Simulation summary

SCAN run on hcp cobalt in P6₃/mmc finished: density of states within about 0.4 eV of the Fermi level = 0.807 states/eV per atom, spin polarisation near the Fermi level = -69.32 %, largest spin moment on one atom = 1.774 μB; vs observed: ordered moment 1.71 μB (powder, for Co)
LAK run on Pd2Au3CuSbSi3 in Pm finished: density of states within about 0.4 eV of the Fermi level = 0.335 states/eV per atom
PBEsol run on Zr₄Al₂CO in P3̄m1, neutral C vacancy, 32-atom cell finished: density of states within about 0.4 eV of the Fermi level = 0.553 states/eV per atom
PBEsol run on W4Ge3Si5 in Amm2, As substituting for Ge (site 2 of 3), 1 in 6 finished: density of states within about 0.4 eV of the Fermi level = 0.196 states/eV per atom
PBE run on ordered LiMg₀.₇₅Cd₀.₂₅ in R3̄m, neutral Li vacancy (next to 1 Cd, 6 Li and 7 Mg), 32-atom cell finished: density of states within about 0.4 eV of the Fermi level = 0.372 states/eV per atom
r2SCAN+rVV10 run on ordered Ta₀.₅Nb₀.₅Co₃ in Fm3̄m, substitutional Mo impurity at the Ta site, 1 in 4 finished: density of states within about 0.4 eV of the Fermi level = 0.823 states/eV per atom
LDA run on ordered Si₂.₅Ge₀.₅C₂ in Cm, substitutional As impurity at the C site (site 3 of 4), 1 in 12 finished: density of states within about 0.4 eV of the Fermi level = 0.136 states/eV per atom
revTPSS run on TaSi2C3 in P3m1 finished: density of states within about 0.4 eV of the Fermi level = 0.309 states/eV per atom
SCAN run on hexagonal rhenium diboride in P6₃/mmc finished: density of states within about 0.4 eV of the Fermi level = 0.206 states/eV per atom
WC run on Ni₃Fe in P4/mmm, substitutional Ga impurity at the Fe site, under +2.4% of biaxial strain in the (001) plane, 12.5% Ga finished: density of states within about 0.4 eV of the Fermi level = 0.851 states/eV per atom, spin polarisation near the Fermi level = -51.92 %, net spin moment of the cell = 33.69 μB, largest spin moment on one atom = 2.845 μB
revTPSS run on Y₃Pd₄ in R3̄, substitutional Au impurity at the Pd site (site 2 of 3), 12.5% Au finished: density of states within about 0.4 eV of the Fermi level = 0.567 states/eV per atom
PBEsol run on Ga₄N₃P in P3m1, substitutional Ge impurity at the P site, 1 in 4 (remark: doubtful) finished: density of states within about 0.4 eV of the Fermi level = 0.081 states/eV per atom